Q: What does DFT (r2SCAN) give for Rh₂Ga₂Ge (space group P3̄m1, trigonal)?
A: The 300 K lattice-scattering resistivity in the basal plane is 29.25 μΩ cm, the c-axis ρe-ph at room temperature is 47.95 μΩ cm, the λ is 0.954 and the electron mean free path (EMFP) at room temperature is 3.223 nm.

Task: estimate the PET-MAD-S 1.6+D3(BJ) (machine-learned potential) result for SrOBr (space group C2/m, monoclinic) (at 1.5 GPa) (remark: without LO-TO splitting).
Answer: highest-frequency Γ mode without LO–TO splitting 877 cm⁻¹

Q: What does DFT (LDA) give for Ca3GeF2 (space group Cmcm)?
A: The hole conductivity effective mass (directional harmonic mean) is 0.336 m0.

Q: What does WC give for Ti₄Ru₃Al (space group Pmmm, orthorhombic) (remark: doubtful: it includes the strain energy of another functional's geometry)?
A: The formation energy is -0.62 eV per atom.

Q: What does HISS give for Ga₄S₄TeSe (space group Imm2, orthorhombic)?
A: The computed minimum direct band gap is 3.442 eV.

Task: estimate the DFT (PBEsol) result for MgZnIn (space group P-62m).
Answer: formation energy -0.06 eV per atom

Q: What does QSGW give for Li7TaO6 (space group R3) (-2.4% uniaxial strain along [0001])?
A: The computed minimum direct band gap is 8.405 eV.

Experiment gives Rh (Fm-3m) a volume of 13.75 Å³/atom (diffraction).
Task: estimate the DFT (r2SCAN) result for hcp rhodium (space group P6₃/mmc, hexagonal).
Answer: average volume per atom 13.8 Å³/atom

Q: What does DFT (PBEsol) give for Ni₆Ge₂Si (space group P6̄2m, hexagonal) (+2% biaxial strain in the (0001) plane) (remark: doubtful)?
A: The average in-plane stress (σxx + σyy)/2 (tensile > 0) is 1.756 GPa.

Task: estimate the rVV10 result for Sr₂TeI₂ (space group R3̄m, rhombohedral) (remark: without LO-TO splitting).
Answer: highest-frequency Γ mode without LO–TO splitting 150 cm⁻¹

Q: What does HSE06+BSE give for scandium niobate (ScNbO₄) (space group C2/c, monoclinic)?
A: The binding energy of the lowest zero-momentum exciton is 0.615 eV and the BSE refractive index at 589 nm is 2.379.

Task: estimate the DFT (r2SCAN) result for HfRuIrTl (space group F-43m).
Answer: calculated density 16.47 g cm⁻³, average nearest-neighbor distance ⟨dNN⟩ 2.808 Å, a-axis length 6.485 Å and average distance from the Tl site to its 8 nearest neighbors 2.808 Å

Task: estimate the DFT (r2SCAN) result for Mg₆ZnS₂Se₅ (space group R3m, rhombohedral).
Answer: average volume per atom 24.7 Å³/atom

In the lab, unstrained CuAlO2 (P63/mmc) shows a volume of 9.99 Å³/atom (diffraction).
Task: estimate the DFT (r2SCAN) result for 2H delafossite copper aluminum oxide (+1% biaxial strain in the (11-20) plane).
Answer: average volume per atom 10.0 Å³/atom

Task: estimate the DFT (PBEsol) result for BeAg₂GeS₄ (space group I4̄2m, tetragonal).
Answer: hole conductivity effective mass (directional harmonic mean) 0.327 m0, Hill shear modulus 26.68 GPa, E_Hill 71.47 GPa, elastic stiffness c11 87.19 GPa and elastic stiffness c12 62.01 GPa

Q: What does PET-OMat-S (machine-learned potential) give for Au₂In₂CuSb (space group R3m, rhombohedral) (remark: without LO-TO splitting)?
A: The highest-frequency Γ mode without LO–TO splitting is 149 cm⁻¹.

Q: What does MACE-MPA-0+D3(BJ) (machine-learned potential) give for CsLiZnSe₂ (space group I4̄m2, tetragonal)?
A: The lowest Γ-point phonon frequency excluding acoustic modes (imaginary reported as negative) is 61.34 cm⁻¹.

Q: What does DFT (PBEsol) give for LiRuPdIn (space group F-43m)?
A: The formation energy is -0.09 eV per atom.

Q: What does SG4 give for Cu₂SiS₃ (space group Cmc2₁, orthorhombic) (-2% uniaxial strain along [100])?
A: The strain energy is 2.190 meV/atom and the axial stress under uniaxial loading (tensile positive) is -1.942 GPa.

Task: estimate the DFT (PBEsol) result for RhCo₃Pt₂ (space group P2/m, monoclinic).
Answer: bulk modulus B0 244 GPa

Q: What does r2SCAN+SOC give for CaZn₂SiGe (space group Cmcm, orthorhombic)?
A: The formation energy is -0.35 eV per atom.

Task: estimate the M11 result for Sr₃GeN₃ (space group R3̄, rhombohedral) (on the lattice of Ca3GeN3).
Answer: computed Eg 4.46 eV

Q: What does optB88-vdW give for Cs2InSb (space group Amm2)?
A: The average volume per atom is 47.9 Å³/atom.

Q: What does hybrid DFT (HSE06) give for K2CuIrH6 (space group P-3m1)?
A: The computed minimum direct band gap is 3.241 eV.

Task: estimate the DFT (PBEsol) result for In₅AlAs₃Sb₃ (space group P3m1, trigonal) (remark: without LO-TO splitting).
Answer: highest-frequency Γ mode without LO–TO splitting 344 cm⁻¹

Q: What does DFT (PBEsol) give for CdHg₂Zn₂S₅ (space group R3m, rhombohedral)?
A: The hole conductivity effective mass (directional harmonic mean) is 0.173 m0.

Q: What does DFT (r2SCAN) give for ordered Mg₀.₈Zn₀.₂O (space group R3̄m, rhombohedral)?
A: The electron effective mass is 0.41 m0.

In experiments on AgAlS2 (I-42d), the band gap is 3.13 eV (single crystal, room-temperature gap).
Task: estimate the HISS result for silver aluminum sulfide (AgAlS₂) (space group P3m1, trigonal).
Answer: computed minimum direct band gap 3.525 eV

Q: What does DFT (LDA) give for NaAlSi (space group P6̄m2, hexagonal)?
A: The DOS within ~0.2 eV of EF is 0.240 states/eV per atom and the mean Fermi velocity ⟨vF⟩ is 4.996 10⁵ m/s.

Q: What does DFT (PBEsol) give for CuBSSe (space group Cc, monoclinic) (remark: doubtful)?
A: The mean clamped-ion dielectric constant is 9.293 and the directionally averaged long-wavelength refractive index is 3.049.

Q: What does hybrid DFT (HSE06) give for Cd₄SnSe₂Te₃ (space group R3m, rhombohedral)?
A: The computed Eg is 0.00 eV.

Q: What does TASK give for AsSeBr (space group P2₁/m, monoclinic)?
A: The hole conductivity effective mass (directional harmonic mean) is 1.150 m0.